We ran PBE+U on cubic TiSrO3 in Pm-3m and found that its V/N is 12 A^3/atom. When it is measured, the volume is 11.91 Å³/atom (diffraction). When FeSrCO2 in P4/mmm is calculated with PBEsol, the V/N is 12 A^3/atom.